Simulation summary

MACE-MPA-0+D3(BJ) (machine-learned potential) predicts that 1T-SnSe₂ has an atomic volume of 25.8 Å³/atom. As measured, it has a volume of 25.74 Å³/atom (diffraction).

DFT-PBEsol predicts that the copper oxide CuO (P4₂/mmc, #131) (+4.5% biaxial strain in the (100) plane) has a computed Eg of 0.00 eV.

DFT-PBEsol gives the gold indium antimonide Au₂In₃Sb (R3m, #160) (-1% biaxial strain in the (0001) plane) (remark: doubtful) a ΔE vs. the undeformed cell of 1.592 meV atom⁻¹.

PET-MAD-S 1.6+D3(BJ) (machine-learned potential) gives the gold scandium chloride AuScCl₄ (C2/m, #12) (at 1.5 GPa) an atomic volume of 23.1 Å³/atom.

WC gives Hg7SeSTe5 (Cm) a formation energy per atom of -0.18 eV atom⁻¹.

DFT-PBE gives InAlAsSb (Pmm2) (+0.75% biaxial strain in the (100) plane) (remark: without LO-TO splitting) a highest-frequency Γ mode without LO–TO splitting of 312 cm^-1.

DFT-PBE predicts that the barium manganese antimonide BaMnSb₂ (I4/mmm, #139) (+0.75% uniaxial strain along [110]) has a net magnetic moment μ of 0.00 μ_B/atom.

SevenNet-l3i5 (machine-learned potential) gives the barium bismuth tantalum oxide Ba₂BiTaO₆ (R3̄, #148) an atomic volume of 16.2 Å³/atom.

DFT-HSE06 gives GaInSeTe (P6̄m2, #187) a computed Eg of 0.95 eV.

DFT-r2SCAN predicts that the lead hafnium niobium oxide Pb₂HfNbO₆ (P4/mmm, #123) has an electronic DOS in a window of about ±0.2 eV centered on the Fermi energy of 0.387 states/eV per atom.

GFN1-xTB (tight binding) gives TaWMo2Se8 (P-6m2) (-0.8% biaxial strain in the (0001) plane) a computed Eg of 0.00 eV.

DFT-PBE predicts that the titanium manganese palladium carbide Ti₂MnPd₂₀C₆ (Fm3̄m, #225) has an atomic volume of 13.2 Å³/atom.

MEAM (force field) gives Fe15Co (Pm-3m) (+1% uniaxial strain along [001]) an atomic volume of 11.7 Å³/atom.

MACE-MPA-0 (machine-learned potential) predicts that CoPtNi2 (P2/m) has a formation energy per atom of -0.03 eV atom⁻¹.

HSE06+D3(BJ)-ATM predicts that the indium gallium aluminum nitride InGa₃Al₂N₆ (P3m1, #156) has a computed Eg of 2.30 eV.

PET-OMAD-S (machine-learned potential) gives the tantalum nitride Ta₂N (I4₁/amd, #141) an atomic volume of 13.1 Å³/atom.